{"formula": "Fe8PtNi", "sg": "P3m1", "xc": "PET-OMat-S (machine-learned potential)", "bulk modulus B [GPa]": 157}
{"formula": "Ta2MoS4Se2", "sg": "P-6m2", "case": "-1.5% biaxial strain in the (0001) plane", "xc": "TM", "density of electronic states g(E) within roughly 0.2 eV on either side of the Fermi level [states/eV per atom]": 0.572}
{"formula": "CoRh₂Ge", "sg": "I4/mmm, No. 139", "case": "at the lattice parameters of Rh₂CoSn", "xc": "hybrid DFT (HSE06)", "calculated band-gap energy [eV]": 0.00}
{"formula": "ZrHf₂Pb₂O₈", "sg": "C2/m, No. 12", "xc": "DFT-PBEsol", "direction-averaged hole mass mh (harmonic mean) [m_e]": 0.753, "median energy of optical excitations [eV]": 6.787}
{"formula": "AuNi₄Pt₅", "sg": "P4/mmm, No. 123", "xc": "DFT (LDA)", "remark": "doubtful", "ΔEf [eV per atom]": -0.03}
{"formula": "InSbS₂", "sg": "R3m, No. 160", "case": "under biaxial strain of +1.5% in the (0001) plane, other dimensions fixed", "xc": "rVV10", "calculated min. direct gap [eV]": 0.553}
{"formula": "FePdCl₄", "sg": "I4̄, No. 82", "case": "up-up-down-down magnetic structure", "xc": "sX-LDA", "remark": "doubtful", "energy difference E − E(ferromagnetic start) [meV per Fe atom]": 367.9}
{"formula": "Cs4CdAs2", "sg": "R-3m", "xc": "DFT-PBEsol", "ΔEf [eV per atom]": -0.41}
{"formula": "zircon-type lutetium vanadate", "sg": "I4₁/amd, No. 141", "xc": "DFT (r2SCAN)", "conduction-band effective mass [m_e]": 1.18}
{"formula": "VCrPt14", "sg": "Imm2", "xc": "SevenNet-0 (machine-learned potential)", "frequency of the lowest Γ-point optical mode (negative values denote imaginary frequencies) [cm^-1]": 33.52}
{"formula": "Co4N", "sg": "Pm-3m", "case": "-2% uniaxial strain along [001]", "xc": "SevenNet-l3i5 (machine-learned potential)", "mean atomic volume [Å3/atom]": 10.3}
{"formula": "Au₂Co₇", "sg": "P3̄1m, No. 162", "xc": "SevenNet-l3i5 (machine-learned potential)", "G_VRH [GPa]": 49.49, "Young's modulus (Voigt–Reuss–Hill average) [GPa]": 132.8, "C11 [GPa]": 224.9, "C12 [GPa]": 125.1, "C13 [GPa]": 77.12, "C33 [GPa]": 250.9}
{"formula": "HgBeGe₂As₄", "sg": "Aem2, No. 39", "xc": "DFT (r2SCAN)", "remark": "doubtful: the gap is so narrow that the bands may be inverted", "direction-averaged hole mass mh (harmonic mean) [m_e]": 0.071}
{"formula": "Cd₂PbSnBr₄I₄", "sg": "P1̄, No. 2", "case": "(100) in-plane biaxial strain of +0.75%", "xc": "DFT (LDA)", "conduction-band effective mass [m_e]": 0.33}
{"formula": "InCuLi₂", "sg": "F4̄3m, No. 216", "xc": "WC", "calculated band-gap energy [eV]": 0.00}
{"formula": "Ni₅Pt₇", "sg": "Pmm2, No. 25", "xc": "PET-OMat-S (machine-learned potential)", "frequency of the lowest Γ-point optical mode (negative values denote imaginary frequencies) [cm^-1]": 64.85}
{"formula": "Al₃CuNiPtZr₃", "sg": "P6̄, No. 174", "xc": "hybrid DFT (HSE06)", "bulk modulus B [GPa]": 146}
{"formula": "N", "sg": "Immm", "case": "at 3 GPa", "xc": "MS0", "conduction-band effective mass [m_e]": 1.55}
{"formula": "PbTeWO₆", "sg": "P3, No. 143", "xc": "DFT-PBEsol", "remark": "without LO-TO splitting", "maximum zone-center phonon frequency (no LO-TO splitting) [cm^-1]": 841}
{"formula": "GaIr₃C", "sg": "Pm3̄m, No. 221", "xc": "BLYP", "mean atomic volume [Å3/atom]": 14.5}
{"formula": "MoLuO₄", "sg": "I4₁/amd, No. 141", "xc": "DFT-PBEsol", "ΔEf [eV per atom]": -2.54}
{"formula": "RuTiAs", "sg": "P6̄2m, No. 189", "xc": "hybrid DFT (HSE06)", "density of electronic states g(E) within roughly 0.2 eV on either side of the Fermi level [states/eV per atom]": 0.460}
{"formula": "Zn₃CuBa", "sg": "Pm3̄m, No. 221", "xc": "DFT-PBEsol", "frequency of the lowest Γ-point optical mode (negative values denote imaginary frequencies) [cm^-1]": -42.41}
{"formula": "InZn₃Y₄", "sg": "R3̄m, No. 166", "case": "(112̄0) in-plane biaxial strain of -2%", "xc": "DFT (r2SCAN)", "density of electronic states g(E) within roughly 0.2 eV on either side of the Fermi level [states/eV per atom]": 0.785, "ΔE vs. the undeformed cell [meV per atom]": 8.866, "mean in-plane stress σ∥ (positive = tensile) [GPa]": -2.980}
{"formula": "GaY", "sg": "Cmcm, No. 63", "case": "+2% [100] uniaxial strain", "xc": "HSE12s", "calculated band-gap energy [eV]": 0.00}
{"formula": "InRu2P", "sg": "Cmcm", "case": "on the lattice of MgRu2P", "xc": "OFR2", "density of electronic states g(E) within roughly 0.2 eV on either side of the Fermi level [states/eV per atom]": 0.682}
{"formula": "Mg₃Ag₅", "sg": "C2/m, No. 12", "case": "at the lattice parameters of Ag₅Ga₃", "xc": "DFT (r2SCAN)", "calculated band-gap energy [eV]": 0.00}
{"formula": "NbTi₃N₂", "sg": "Imma, No. 74", "xc": "DFT (r2SCAN)", "mean atomic volume [Å3/atom]": 12.7}
{"formula": "magnesium scandium sulfide", "sg": "Fd3̄m, No. 227", "case": "+3% [001] uniaxial strain", "xc": "PBE0", "calculated min. direct gap [eV]": 3.291, "measured": "unstrained MgSc2S4 (Fd-3m): band gap 3.0 eV (powder, 300 K, optical)"}
{"formula": "Pt₇Nb₆", "sg": "R3̄m, No. 166", "xc": "DFT-PBEsol", "density [g/cc]": 15.02, "mean distance to the closest neighbouring atom [Å]": 2.663, "a-axis lattice constant [Å]": 5.189, "unit-cell edge length c [Å]": 27.36, "average first-shell bond length around the Nb site [Å]": 3.030}
{"formula": "gamma-trisilicon tetranitride", "case": "(111) in-plane biaxial strain of +1.5%", "xc": "hybrid DFT (HSE06)", "mean atomic volume [Å3/atom]": 8.4, "measured": "unstrained Si3N4 (P63/m): volume 10.42 Å³/atom (diffraction)"}
{"formula": "SnCuNi₂", "sg": "Pmmn, No. 59", "xc": "DFT (r2SCAN)", "density of electronic states g(E) within roughly 0.2 eV on either side of the Fermi level [states/eV per atom]": 0.508}